Calculated properties

At the DFT (LDA) level, SnPt₄S₇Se₃ (P3m1) (at a pressure of 3 GPa) shows a DOS within ~0.4 eV of E_F of 0.158 states/eV per atom. According to WC, RuCoGe2Si2 (R-3m) (remark: doubtful: it includes the strain energy of another functional's geometry) has a ΔH_f of -0.25 eV per atom. At the hybrid DFT (HSE06) level, CaCu₂O₃ (Pmmn) ((001) biaxial strain, ε = +0.5%) shows a calculated band gap of 0.00 eV. According to WC, Zr₂Ru₃CoSi₂Ge (Amm2) has a calculated band gap of 0.00 eV. According to DFT (r2SCAN), CdSnSeTe (I-4m2) (on the lattice of SnPbSeTe) has a DOS within ~0.2 eV of E_F of 0.188 states/eV per atom. According to WC, HfCuGeSi (P4/nmm) (remark: doubtful: it includes the strain energy of another functional's geometry) has a ΔH_f of -0.48 eV per atom. At the DFT (PBEsol) level, TaC (P6₃/mmc) shows a cell volume per atom of 12.9 A^3/atom. When TaC (Fm-3m) is measured, the volume is 11.04 Å³/atom (diffraction). According to MACE-MPA-0 (machine-learned potential), RbK₄LiAs₂ (R3̄m) has a C44 of 3.89 GPa, a Poisson's ratio (Voigt–Reuss–Hill average) of 0.289, an aggregate compressional wave velocity V_P of 3.167 km/s, an aggregate shear-wave velocity V_S of 1.724 km/s and a θ_D^el of 176.9 K. According to hybrid DFT (HSE06), SbPbF₇ (P1̄) (at a pressure of 2 GPa) has a calculated band gap of 5.39 eV. According to rMGGAC, C₆H₁₂N₂S₄ (P1̄) has a photon energy at which the absorption coefficient reaches 10 μm⁻¹ of 1.684 eV, a reflectivity at 589 nm of 16.99 %, a RI at 589 nm of 2.136, an absorption index k at 589 nm of 0.677, a RI at 193 nm of 1.951 and an absorption index k at 193 nm of 0.562. According to PBEsol+DMFT, HfMoW₂O₁₀ (Cm) has a calculated band gap of 0.00 eV. According to DFT (PBEsol), La4PTe3 (Cmmm) has a cell volume per atom of 31.2 A^3/atom. At the DFT (r2SCAN) level, Sr₂Pt₆Sn (C2/m) (constrained to the Sr₂Ni₆Sn lattice) shows a ⟨d_NN⟩ of 2.578 Å and an average first-shell bond length around the Pt site of 2.662 Å. At the PBEsol+DMFT level, Ru2Co3Pd2 (C2/m) shows a maximum dynamically screened moment of a d shell in the paramagnetic state of 1.125 Bohr magnetons, a maximum instantaneous local moment of a d shell of 1.736 Bohr magnetons and an effective mass enhancement of 2.113. At the hybrid DFT (HSE06) level, V11Co (Immm) (+2.4% uniaxial strain along [001]) shows a calculated band gap of 0.00 eV. According to rev-vdW-DF2, Ge₂SnSe₂Te₂ (C2/m) has a ΔH_f of -0.07 eV per atom.